First-principles data

Compound & Space group & Case & Theory & Remark & Result & experiment \\
\hline
MnCo2Al & P42/mmc & - & mBEEF & - & total magnetic moment per atom 1.11 Bohr magnetons per atom & MnCo2Al (Fm-3m): saturation moment per atom 1 μB \\
IrPd7 & Fm-3m & - & HSE06 & - & density of states N(E) averaged over approximately E_F ± 0.2 eV 0.741 states/eV per atom & - \\
Cd2SnSe3S & Cm & Cm order with 50% unlike pairs & PBEsol & - & volume 26.9 A^3/atom & - \\
Ti3V3MoMn & R-3 & - & HSE06 & - & theoretical E_gap 0.00 eV & - \\
Co2As & I4/mmm & - & r²SCAN & - & volume 12.6 A^3/atom & Co2As (P-62m): volume 12.40 Å³/atom (diffraction) \\
Ag12Ga3Sn & P4/mmm & - & HSE06 & - & volume 17.8 A^3/atom & - \\
HfIr5Sn4 & P4/mmm & on the lattice of HfIr5Al4 & OFR2 & - & density of states N(E) averaged over approximately E_F ± 0.2 eV 0.787 states/eV per atom & - \\
CoNi2Ga & P4/mmm & - & r²SCAN+SOC & - & density of states N(E) averaged over approximately E_F ± 0.2 eV 0.586 states/eV per atom; maximum atom-resolved spin moment 1.776 μB; largest absolute orbital contribution to an atom's magnetic moment 0.077 μB & - \\
Pd3ZnO6 & Cmmm & -0.5% uniaxial strain along [010] & PBEsol+DMFT & - & largest paramagnetic-state d-shell local moment at long times 0.000 μB; largest instantaneous d-shell magnetic moment 0.879 μB & - \\
Sn4Te3Se & Pm-3m & - & MACE-MPA-0 (machine-learned potential) & - & heat of formation -0.32 eV/atom & - \\
Ca2PbCl6 & P-31m & +0.75% biaxial strain in the (0001) plane & HSE06+D3 & - & out-of-plane strain normal to (0001) -0.774 % & - \\
CsRbK2Pt2Te4 & C2 & -1% biaxial strain in the (010) plane & HSE06 & - & volume 34.8 A^3/atom & - \\
AuAg & Pm-3m & - & SCAN & doubtful & Fermi velocity averaged over the Fermi surface 11.74 10⁵ m/s & - \\
TaP & Cmcm & +1% biaxial strain in the (001) plane & SevenNet-0 (machine-learned potential) & doubtful: it relaxed to a cell whose proportions differ from the given one's by over 8% & volume 15.5 A^3/atom & - \\
1T-PtSe2 & P-3m1 & +3.38% shear strain between [1-100] and [11-20] & LDA & - & density of states N(E) averaged over approximately E_F ± 0.2 eV 0.281 states/eV per atom; Fermi velocity averaged over the Fermi surface 4.513 10⁵ m/s; strain energy E_s 4.304 meV per atom; shear stress component 2.030 GPa & - \\
UReB3 & P63/mmc & +3.6% biaxial strain in the (0001) plane, other dimensions held & PBEsol & - & density of states N(E) averaged over approximately E_F ± 0.2 eV 0.843 states/eV per atom; strain energy E_s 60.03 meV per atom; mean in-plane normal stress in the tension-positive convention 21.94 GPa & - \\
ZrTiAs2Se2 & C2/m & - & PET-OMAD-S (machine-learned potential) & - & shear sound speed (polycrystalline) 3.073 km/s; Debye temperature from elastic constants 381.5 K & - \\
Mg3PbZn2S6 & P1 & - & PBEsol & - & m_h* (harmonic average over directions) 0.868 m₀ & - \\
Rh2ZnPdBi8 & Fmmm & - & PET-OMAD-S (machine-learned potential) & - & volume 25.5 A^3/atom & - \\
Al2B3As3Sb2 & Imm2 & +3% uniaxial strain along [010] & PBEsol & - & density of states N(E) averaged over approximately E_F ± 0.2 eV 0.218 states/eV per atom; strain energy E_s 4.516 meV per atom; uniaxial stress (tension positive) 2.475 GPa & - \\
V2Pt3Zn & P4/mmm & - & r²SCAN & - & density of states N(E) averaged over approximately E_F ± 0.2 eV 0.560 states/eV per atom & - \\
HgZn3SSe3 & Cm & - & Stillinger-Weber (force field) & without LO-TO splitting & ω_max(Γ) 429 cm⁻¹ & - \\
Bi2Se2Te & R3m & - & rVV10 & - & volume 31.9 A^3/atom & Bi2Se2Te (R-3m): volume 29.43 Å³/atom (diffraction) \\
TaCo2 & I41/amd & - & PBEsol & - & theoretical E_gap 0.00 eV & - \\
Nb3Cr5C4 & P4mm & no spin & optPBE-vdW & - & density of states N(E) averaged over approximately E_F ± 0.4 eV 0.716 states/eV per atom & - \\
VCrB2 & Amm2 & +0.75% biaxial strain in the (001) plane & r²SCAN & - & density of states N(E) averaged over approximately E_F ± 0.2 eV 0.530 states/eV per atom; Fermi velocity averaged over the Fermi surface 3.599 10⁵ m/s; strain energy E_s 1.959 meV per atom; mean in-plane normal stress in the tension-positive convention 4.933 GPa & - \\
NbMoSe4 & Cmm2 & - & PET-MAD-S 1.6 (machine-learned potential) & doubtful: it includes the strain energy of another functional's geometry & heat of formation -0.87 eV/atom & - \\
Ti2Ga & Cmcm & +4.5% shear strain between [001] and [100] & r²SCAN & - & strain energy E_s 9.953 meV per atom; shear stress component 4.241 GPa & - \\
Hf4N3 & R-3m & -3% biaxial strain in the (0001) plane & TM & - & theoretical E_gap 0.00 eV & - \\
Ca2Ga2O5 & Ima2 & +1.2% uniaxial strain along [010] & PBEsol & - & optical transition energy (median) 8.652 eV; strain energy E_s 0.869 meV per atom; uniaxial stress (tension positive) 2.038 GPa & - \\
CaFeSb2O6 & R3 & - & PBEsol+SOC & - & total magnetic moment per atom 0.40 Bohr magnetons per atom & - \\
BaSrTl4Se4 & P2/m & - & HSE06 & doubtful: it includes the strain energy of another functional's geometry & heat of formation -1.15 eV/atom & - \\